rhombohedral Cu5Ni2Co [#160]; PBEsol; volume: 10.9 Å³/atom
Rb2VCl4Br2 [I4/mmm], (101) surface, 11.5 Å film; mBEEF (remark: doubtful: it includes the strain energy of another functional's geometry); surface energy: 0.03 J/m2
RbYTl2Cl6 [R3], neutral Cl vacancy (site 2 of 2), 30-atom cell; PBEsol; net spin moment of the cell: 1 μB; largest spin moment on one atom: 0.163 μB
hexagonal NiRh3Ru4 [#187]; r2SCAN; density of states within about 0.4 eV of the Fermi level: 1.135 states/eV per atom
(10-10) hexagonal Al3CoLa3Si2 surface [#189], 6.1 Å thin film; r2SCAN; work function: 2.97 eV
orthorhombic ZnMgO2 [#26], neutral vacancy on the oxygen sublattice (site 2 of 2), pure-element reservoirs, 32-atom supercell; r2SCAN; formation energy: 5.26 eV
orthorhombic GaZr2Hf4Sb2 [#38]; r2SCAN; density: 10.44 g/cm³; mean distance to the nearest neighbour: 2.842 Å; lattice constant a: 3.908 Å; lattice constant b: 13.04 Å; lattice constant c: 7.549 Å; mean distance from Hf to its 11 nearest neighbours: 3.108 Å
(0001) trigonal SnPd6Ca2 surface [#164], 17.9 Å thin film; HSE06; calculated band gap: 0.00 eV
LaBr2 [R3m], sheet, 1 layer; BEEF-vdW; work function: 4.30 eV
moncheite (PtTe2); r2SCAN; lattice constant a: 4.047 Å; lattice constant c: 5.517 Å [experimental value: a = 4.026, c = 5.221 Å (diffraction)]
hexagonal Zr3GeN2 [#194], substitutional niobium on the zirconium site (3-fold site), 1 in every 18 substituted; r²SCAN+SOC; density of states within about 0.4 eV of the Fermi level: 0.335 states/eV per atom
cubic Pd3Sb2S2 [#199], neutral palladium-on-antimony antisite defect, 28-atom simulation cell; r²SCAN+SOC (remark: doubtful: the cells may differ in a second way, such as a distortion that only some of them made, so their differences needn't come from the stated change); density of states within about 0.4 eV of the Fermi level: 0.328 states/eV per atom
(001) tetragonal CuPt2 surface [#139], 11.2 Å thin film; HSE12; calculated band gap: 0.00 eV
orthorhombic Al6Au2Pd [#71]; PBEsol; volume: 17.7 Å³/atom
monoclinic SnPdSe4 [#12]; HISS; calculated smallest direct gap: 1.158 eV; hole mass (harmonic mean over directions): 0.286 m_e
fcc Rh, substitutional lead dopant, 1 in every 27 substituted; r2SCAN; substitution energy: 0.92 eV